First-principles data

lonsdaleite (C) (No. 194); DFT-PBEsol; bulk modulus: 451 GPa [expt.: C (diamond, Fd-3m): bulk modulus = 443 GPa (polycrystal, CVD diamond)]
sodium chromium fluoride NaCr$_{3}$F$_{10}$ (No. 43); PBE+U; largest spin moment on one atom: 2.890 μB
ordered Ge$_{0.75}$Si$_{0.25}$O$_{2}$ (No. 148), biaxially strained by +2.4% in the (0001) plane; rev-vdW-DF2; calculated smallest direct gap: 1.072 eV
Sn (No. 74), biaxially strained by -4.5% in the (001) plane; PET-OMAD-S (machine-learned potential) (remark: doubtful); volume: 25.3 Å³ per atom [expt.: unstrained Sn (I41/amd): volume = 27.05 Å³/atom (diffraction)]
SnSi11 (C2); GFN1-xTB (tight binding); bulk modulus: 85 GPa
InB5N6 (P-62m); PET-OMat-S+D3(BJ) (machine-learned potential); bulk modulus: 150 GPa
titanium molybdenum vanadium sulfide TiMo$_{2}$VS$_{8}$ (No. 187); PBE+D3(BJ); density of states within about 0.4 eV of the Fermi level: 0.255 states/eV per atom; spin polarisation near the Fermi level: -9.39 %; largest spin moment on one atom: 0.764 μB
LaCoPdSi2 (I-4m2); PET-OMat-S (machine-learned potential); elastic constant C44: 79.86 GPa
scandium niobium germanide ScNbGe$_{4}$ (No. 97); DFT-PBEsol; volume: 18.5 Å³ per atom
SrSbSe2F (P4/nmm), -1.2% biaxial strain in the (001) plane; r2SCAN+D3(BJ); energy relative to the unstrained cell: 2.530 meV/atom; mean in-plane stress, positive in tension: -1.508 GPa
MoGeSi (No. 63), biaxially strained by +1% in the (010) plane; r2SCAN+rVV10 (remark: doubtful); density of states within about 0.2 eV of the Fermi level: 0.091 states/eV per atom
Li6F5Br (P2/m), at 2 GPa; HSE06@PBE; calculated smallest direct gap: 4.482 eV
ordered K$_{0.5}$Na$_{0.5}$ZnF$_{3}$ (No. 225), uniaxial [001] strain of -1.5%; PW91 (remark: doubtful); hole mass (harmonic mean over directions): 1.129 m_e
ordered AlSe$_{0.5}$S$_{0.5}$, nanosheet, +2% in-plane biaxial strain; HSE06@PBE (remark: doubtful); ionization potential: 6.48 eV
lithium antimonide Li$_{5}$Sb (No. 155), biaxially strained by -0.8% in the (0001) plane; DFT-PBE; volume: 18.1 Å³ per atom
HfSi (Cmmm), on the lattice of TiSi; optB88-vdW; mean Fermi velocity: 6.458 10⁵ m/s
Zr$_{3}$Se$_{2}$S$_{4}$ (No. 2), biaxially strained by +0.5% in the (001) plane; r2SCAN+D3(BJ) (remark: doubtful); mean electron effective mass: 0.63 electron masses
scandium indium nitride Sc$_{5}$InN$_{6}$ (No. 10), uniaxial [010] strain of -2%; DFT-PBE; mean electron effective mass: 0.27 electron masses
Au2In2SnSb (P-4m2); SCAN; density of states within about 0.2 eV of the Fermi level: 0.368 states/eV per atom
niobium carbide Nb$_{6}$C$_{5}$ (No. 12), with the lattice vectors of Mo$_{6}$C$_{5}$; DFT-PBE; mean distance to the nearest neighbour: 2.127 Å; mean distance from the Nb site to its 5 nearest neighbours: 2.175 Å
Li$_{6}$CdTl$_{5}$ intermetallic (No. 156); DFT-PBEsol; density: 8.083 g/cm³; mean distance to the nearest neighbour: 2.915 Å; lattice constant a: 4.773 Å; lattice constant c: 12.25 Å; mean distance from the Tl site to its first shell of neighbours: 3.115 Å
scandium yttrium nitride Sc$_{4}$YN$_{5}$ (No. 139); DFT-PBEsol; density of states within about 0.2 eV of the Fermi level: 0.029 states/eV per atom
vanadium copper oxide VCuO$_{4}$ (No. 74), uniaxial [001] strain of +2%; DFT-PBE; energy relative to the unstrained cell: -0.027 meV/atom; uniaxial stress, positive in tension: 0.402 GPa
Sb$_{2}$AlP$_{2}$As (No. 156); DFT-PBE; formation energy: -0.04 eV per atom
GeSi7 (Pm); DFT-r2SCAN; volume: 20.4 Å³ per atom
GeSn3O8 (C2/m); DFT-PBEsol; calculated band gap: 0.92 eV
Cr$_{2}$OSI$_{2}$ (No. 25); rev-vdW-DF2; largest spin moment on one atom: 2.956 μB
PbSiGe2 (P3m1), -3% biaxial strain in the (11-20) plane; DFT-PBEsol; volume: 25.1 Å³ per atom
Sr$_{2}$SBr$_{2}$ (No. 72); DFT (LDA) (remark: doubtful: it relaxed to a cell whose proportions differ from the given one's by over 8%); mean electron effective mass: 0.33 electron masses
hexagonal BN, P63/mmc before relaxation; GW (G0W0@PBEsol); calculated smallest direct gap: 5.139 eV [expt.: BN (hexagonal (layered), P63/mmc): smallest direct gap = 6.42 eV (film, 300 K, photocurrent excitation spectroscopy)]
ScSi$_{2}$TaO$_{8}$ (No. 82); DFT (LDA) (remark: doubtful: it includes the strain energy of another functional's geometry); formation energy: -3.50 eV per atom
CoNi3Si4 (Pm), +4.5% biaxial strain in the (010) plane; DFT-PBE; longest distance from Ni to its first shell of neighbours: 2.833 Å; strain normal to the (010) plane: -7.166 %